Computed values

[r2SCAN] RhRuCaSi2 (space group I-4m2, tetragonal): E_f = -0.93 eV/atom
[r2SCAN] Ta3Sb (space group P4/mmm): E_f = -0.06 eV/atom
[r2SCAN+rVV10] Cs2CePmSe4 (space group P2/m): E_f = -2.03 eV/atom
[r2SCAN+rVV10] Cs2ScInTe4 (space group Fddd): E_f = -1.14 eV/atom
[r2SCAN] L12 Pd3Ti: E_f = -0.65 eV/atom; vs observed: Pd3Ti (P63/mmc): formation enthalpy -260 kJ/mol
[r2SCAN] Y3Co7B2 (space group R-3m): E_f = -0.22 eV/atom
[r2SCAN] MnCu2Na2S4 (space group C2/m, monoclinic): E_f = -0.82 eV/atom
[r2SCAN] AuZn3 (space group P63/mmc): E_f = -0.16 eV/atom; vs observed: AuZn3 (Pm-3n): formation enthalpy -93.8 kJ/mol (298 K)
[r2SCAN+U] InCuAgF6 (space group C2/c, monoclinic): E_f = -2.10 eV/atom
[r2SCAN+rVV10] AgAs15 (space group P-1, triclinic): E_f = 0.02 eV/atom
[r2SCAN] CmSbS (space group P4/nmm): E_f = -1.55 eV/atom
[r2SCAN] Zn4Y3Sr (space group P4/mmm, tetragonal): E_f = -0.29 eV/atom
[r2SCAN] CuHfB (space group Cmcm, orthorhombic): E_f = -0.60 eV/atom
[r2SCAN] Pt8V2Ta (space group C2/m, monoclinic): E_f = -0.60 eV/atom
[r2SCAN] Pa2MnPbO8 (space group Cmmm, orthorhombic): E_f = -2.78 eV/atom
[r2SCAN+rVV10] USc2Na2Se6 (space group C2/m, monoclinic): E_f = -1.74 eV/atom
[r2SCAN] Hf2Sc7 (space group P-31m, trigonal): E_f = 0.09 eV/atom
[r2SCAN+U] BaV2(P2O7)2 (space group C2/c): E_f = -2.71 eV/atom
[r2SCAN+rVV10] C32H28N4NiO8 (space group P-1, triclinic): E_f = -0.27 eV/atom
[r2SCAN] Al5GaRu6 (space group Immm, orthorhombic): E_f = -0.65 eV/atom
[r2SCAN] PtIrMgSc (space group P4mm, tetragonal): E_f = -0.99 eV/atom
[r2SCAN] NaAgAl2S4 (space group I-42m): E_f = -1.11 eV/atom
[r2SCAN] Zr2YSi2 (space group P4/mbm, tetragonal): E_f = -0.77 eV/atom
[r2SCAN] Sn7AuHf10 (space group P-31m, trigonal): E_f = -0.46 eV/atom
[r2SCAN] InNbRh2 (space group Fm-3m, cubic): E_f = -0.44 eV/atom
[r2SCAN+rVV10] C12H11N3OS (space group P-1, triclinic): E_f = -0.04 eV/atom
[r2SCAN] HfScSb2 (space group R-3m, rhombohedral): E_f = -0.81 eV/atom
[r2SCAN+U] NpCaNaCl6 (space group P-31c, trigonal): E_f = -2.42 eV/atom
[r2SCAN] GaCu14Mg (space group Amm2, orthorhombic): E_f = -0.01 eV/atom
[r2SCAN] CsRbO4 (space group C2/m, monoclinic): E_f = -0.94 eV/atom
[r2SCAN] Ti2Nb4Mo3 (space group P-3m1): E_f = -0.04 eV/atom
[r2SCAN+rVV10] TaCrBa2Se6 (space group C2/m, monoclinic): E_f = -1.46 eV/atom